With DFT (PBE), we obtain for HfSiC2 in R3m, no. 160 a theoretical smallest direct gap of 1.276 eV.

With LAK, we obtain for a sheet of GeSe (-1.6% uniaxial strain in its plane, at right angles to a shortest lattice vector) a theoretical smallest direct gap of 2.786 eV.

Calculations on ordered BaZr0.5Ti0.5O3 in P4/mmm, no. 123 (P = 12 GPa) with PBEsol+D3(BJ) yield a theoretical smallest direct gap of 2.487 eV.

With DFT (PBEsol), we obtain for Na3Ba3BiP2 in P-6 (+3.6% shear strain between [0001] and [11-20]) a theoretical smallest direct gap of 0.489 eV.

Calculations on ordered Sn0.25Ge0.75O2 in P3m1, no. 156 with PBE0@PBE yield a theoretical smallest direct gap of 4.571 eV.

Calculations on K2TaNbO6 in R3m with DFT (PBEsol) yield a theoretical smallest direct gap of 2.213 eV.

Calculations on ordered HfS1.5Se0.5 in P3m1, no. 156 (P = 4 GPa) with PBE+D3(BJ) yield a theoretical smallest direct gap of 1.281 eV.

Calculations on ordered GeS0.5Se0.5 in Pmn2_1, no. 31 (sheared by +3.6% between the [100] and [001] axes) with HSE06@PBE yield a theoretical smallest direct gap of 1.692 eV. When unstrained GeS0.5Se0.5 (alloy, Pnma) is measured, the smallest direct gap is 1.38 eV (polarised absorption and photoreflectance).

With hybrid DFT (HSE06), we obtain for Ba2TiSnO6 in P4/mmm, no. 123 a theoretical smallest direct gap of 3.500 eV.

Calculations on MoO3-II (+1.6% uniaxial strain parallel to [010]) with GW (G0W0@PBE) yield a theoretical smallest direct gap of 3.903 eV. As measured, MoO3 (orthorhombic alpha-MoO3, Pnma) has a smallest direct gap of 3.2 eV (nanostructure, diffuse reflectance spectroscopy).

With DFT (r2SCAN), we obtain for PtPdSe4 in P2_1/c, no. 14 (+1% uniaxial strain parallel to [010]) a theoretical smallest direct gap of 0.693 eV.

Calculations on γ-Si3N4 in Fd-3m, no. 227 with vdW-DF2 yield a theoretical smallest direct gap of 3.405 eV. Measurements on it find a band gap of 4.8 eV (cubic spinel, powder, soft X-ray absorption and emission spectroscopy).

With DFT (PBE), we obtain for Cd5S3Se2 in Cm (+1.5% biaxial strain in the (001) plane) a theoretical smallest direct gap of 0.717 eV.

With HSE06@PBE, we obtain for TlAg3Se2 in C2/m, no. 12 a theoretical smallest direct gap of 1.169 eV.

Calculations on CsCl-type CsAu (+2.4% uniaxial strain parallel to [001]) with r²SCAN+D3(BJ) yield a theoretical smallest direct gap of 1.730 eV.

With rSCAN, we obtain for cubic K2SnCl6 in Fm-3m, no. 225 a theoretical smallest direct gap of 2.859 eV.